Ni3Pd [Fm-3m], at 5 GPa; r2SCAN; volume 11.6 Å³/atom
cinnabar-type mercuric telluride; PBEsol; volume 29.8 Å³/atom [experiment: HgTe (F-43m): volume = 34.01 Å³/atom (diffraction)]